Computed values

Crystal & Space group & System & Theory & Remark & Result & experiment \\
\hline
Zr$_3$RuFe$_2$ & P4/mmm, tetragonal & - & DFT (PBEsol) & - & unit-cell parameter a 3.168 angstrom; c 9.466 angstrom & - \\
Ti2Pd2Ni2InAl & P-4m2 & - & DFT (r2SCAN) & - & unit-cell parameter a 4.285 angstrom; c 6.334 angstrom & - \\
Ta$_2$MoCo$_9$ & P4/mmm, tetragonal & Fe incorporated on the Co sublattice (site 3 of 4), sublattice concentration 1/36 & DFT (r2SCAN) & - & unit-cell parameter a 3.584 angstrom; c 10.76 angstrom; mean dopant-site bond length (CN = 12) 2.548 angstrom; change in cell volume per atom 0.042 % & - \\
Ba3Sr2In4 & P-3m1 & - & DFT (r2SCAN) & - & unit-cell parameter a 5.955 angstrom; c 11.15 angstrom & - \\
tetragonal copper cadmium germanium selenide & - & P incorporated on the Se sublattice, sublattice concentration 1/16 & DFT (r2SCAN) & - & unit-cell parameter a 5.740 angstrom; c 11.11 angstrom; mean dopant-site bond length (CN = 4) 2.312 angstrom; change in cell volume per atom -0.896 % & - \\
Tl$_2$VF$_6$ & Fm$\bar{3}$m, cubic & - & DFT (r2SCAN) & - & unit-cell parameter a 8.513 angstrom & - \\
zinc blende boron arsenide & - & Ni incorporated on the B sublattice, sublattice concentration 1/27 & DFT (r2SCAN) & - & unit-cell parameter a 4.803 angstrom; mean dopant-site bond length (CN = 4) 2.199 angstrom; change in cell volume per atom 1.203 % & - \\
NbPd14Zn & P4/mmm & Co substituting for Pd (site 1 of 5), 1 in 28 & DFT (r2SCAN) & - & unit-cell parameter a 5.541 angstrom; c 7.744 angstrom; mean dopant-site bond length (CN = 12) 2.751 angstrom; change in cell volume per atom -0.553 % & - \\
Zr3S2Se4 & - & sheet & DFT (r2SCAN) & - & unit-cell parameter a 3.775 angstrom; cell parameter along the b axis 19.61 angstrom; vertical distance between the top and bottom atoms 3.202 angstrom & - \\
Ti4N2PSb & P-6m2 & - & DFT (r2SCAN) & - & unit-cell parameter a 3.202 angstrom; c 11.99 angstrom & - \\
BaLaNiRuO$_6$ & I$\bar{4}$, tetragonal & - & DFT (r2SCAN) & - & unit-cell parameter a 5.581 angstrom; c 8.023 angstrom & - \\
TaIr$_3$Al$_2$ & P4/mmm, tetragonal & Ga incorporated on the Al sublattice, sublattice concentration 1/8 & DFT (r2SCAN) & - & unit-cell parameter a 2.917 angstrom; c 10.03 angstrom; mean dopant-site bond length (CN = 8) 2.587 angstrom; change in cell volume per atom 0.224 % & - \\
Cd$_3$Zn$_2$S$_3$Te$_2$ & Cm, monoclinic & Hg incorporated on the Cd sublattice (site 3 of 3), sublattice concentration 1/9 & DFT (r2SCAN) & - & unit-cell parameter a 7.298 angstrom; cell parameter along the b axis 4.213 angstrom; c 17.50 angstrom; mean dopant-site bond length (CN = 4) 2.655 angstrom; change in cell volume per atom 0.149 % & - \\
Ba$_4$Zr$_3$O$_{10}$ & I4/mmm, tetragonal & Na incorporated on the Ba sublattice (9-fold site), sublattice concentration 1/8 & DFT (r2SCAN) & - & unit-cell parameter a 4.196 angstrom; c 30.17 angstrom; mean dopant-site bond length (CN = 9) 2.917 angstrom; change in cell volume per atom -0.673 % & - \\
Hf$_4$SnS$_7$Se$_3$ & P3m1, trigonal & - & r2SCAN+D3(BJ) & - & unit-cell parameter a 3.675 angstrom; c 29.99 angstrom & - \\
Cd$_7$Se$_3$Te$_4$ & R3m, rhombohedral & - & DFT (r2SCAN) & - & unit-cell parameter a 4.510 angstrom; c 77.27 angstrom & - \\
MnV2O4 & I41/amd & - & DFT (r2SCAN) & not the ground state & unit-cell parameter a 6.002 angstrom; c 8.490 angstrom & - \\
Mg$_2$Zn$_3$Ga$_4$ & Fmmm, orthorhombic & - & DFT (r2SCAN) & - & unit-cell parameter a 5.164 angstrom; cell parameter along the b axis 8.577 angstrom; c 13.96 angstrom & - \\
WMo3S6Te2 & Pm & - & r2SCAN+rVV10 & - & unit-cell parameter a 5.614 angstrom; cell parameter along the b axis 3.266 angstrom; c 13.16 angstrom & - \\
MgNi$_2$AsO$_6$ & R3, rhombohedral & Co incorporated on the Ni sublattice (site 2 of 2), sublattice concentration 1/8 & DFT (r2SCAN) & - & unit-cell parameter a 4.917 angstrom; c 13.55 angstrom; mean dopant-site bond length (CN = 6) 1.909 angstrom; change in cell volume per atom -0.253 % & - \\
Cs$_3$PoSe & P$\bar{6}$, hexagonal & S incorporated on the Po sublattice (site 2 of 2), sublattice concentration 1/6 & DFT (r2SCAN) & - & unit-cell parameter a 9.704 angstrom; c 6.019 angstrom; mean dopant-site bond length (CN = 9) 3.790 angstrom; change in cell volume per atom -3.385 % & - \\
Cu2O & Pn-3m & Ge substituting for Cu, 6.25% Ge & DFT (r2SCAN) & - & unit-cell parameter a 4.291 angstrom; mean dopant-site bond length (CN = 2) 2.145 angstrom; change in cell volume per atom 2.004 % & - \\
HfSnS$_2$Te$_2$ & Cm, monoclinic & - & DFT (r2SCAN) & - & unit-cell parameter a 14.00 angstrom; cell parameter along the b axis 7.466 angstrom; c 7.940 angstrom & - \\
La$_3$NbO$_7$ & Cmcm, orthorhombic & - & hybrid DFT (HSE06) & - & unit-cell parameter a 11.13 angstrom; cell parameter along the b axis 7.569 angstrom; c 7.763 angstrom; D$_{calc}$ 6.315 g/cc; mean NN distance 2.150 angstrom; mean La–neighbor distance (4 nearest neighbors) 2.411 angstrom & a = 11.176, b = 7.639, c = 7.761 Å (polycrystal, X-ray diffraction, on the paper's own axes) \\
Au$_3$Ag & Cmmm, orthorhombic & Cu incorporated on the Ag sublattice, sublattice concentration 1/8 & DFT (r2SCAN) & - & unit-cell parameter a 5.795 angstrom; cell parameter along the b axis 8.224 angstrom; c 2.908 angstrom; mean dopant-site bond length (CN = 12) 2.862 angstrom; change in cell volume per atom -0.844 % & - \\
ScIn$_4$N$_5$ & Cm, monoclinic & Al incorporated on the In sublattice (site 4 of 4), sublattice concentration 1/12 & DFT (r2SCAN) & - & unit-cell parameter a 11.55 angstrom; cell parameter along the b axis 3.491 angstrom; c 8.528 angstrom; mean dopant-site bond length (CN = 4) 1.923 angstrom; change in cell volume per atom -2.668 % & - \\
Ti6MoFe & I4/mmm & W substituting for Mo, 1 in 4 & DFT (r2SCAN) & - & unit-cell parameter a 4.363 angstrom; c 13.28 angstrom; mean dopant-site bond length (CN = 8) 2.632 angstrom; change in cell volume per atom 0.142 % & - \\
La$_3$IrO$_7$ & Cmcm, orthorhombic & - & DFT (PBEsol) & - & unit-cell parameter a 11.13 angstrom; cell parameter along the b axis 7.406 angstrom; c 7.566 angstrom; D$_{calc}$ 7.677 g/cc; mean NN distance 2.134 angstrom; mean Ir–neighbor distance (6 nearest neighbors) 1.978 angstrom & a = 11.21, b = 7.498, c = 7.611 Å (single crystal, single-crystal X-ray diffraction, on the paper's own axes) \\
Y$_4$CTe$_2$ & C2/m, monoclinic & - & DFT (r2SCAN) & - & unit-cell parameter a 12.21 angstrom; cell parameter along the b axis 3.914 angstrom; c 8.224 angstrom; D$_{calc}$ 5.883 g/cc; mean NN distance 2.661 angstrom; β (conventional cell) 116.6 deg & - \\
YCuMnTe$_3$ & Cmcm, orthorhombic & - & r2SCAN+rVV10 & - & unit-cell parameter a 4.130 angstrom; cell parameter along the b axis 14.51 angstrom; c 11.31 angstrom & - \\
FrHO & Cmc2$_1$, orthorhombic & S incorporated on the O sublattice, S doping level: 8.33% & hybrid DFT (HSE06) & - & unit-cell parameter a 4.577 angstrom; cell parameter along the b axis 12.07 angstrom; c 4.740 angstrom; d$_{avg}$ (doped site to nearest atom) 2.189 angstrom; change in cell volume per atom 3.858 % & - \\
AuCu2Zn & F222 & - & DFT (r2SCAN) & - & unit-cell parameter a 5.352 angstrom; cell parameter along the b axis 5.359 angstrom; c 7.548 angstrom; D$_{calc}$ 11.95 g/cc; mean NN distance 2.673 angstrom; mean Zn–neighbor distance (12 nearest neighbors) 2.675 angstrom & - \\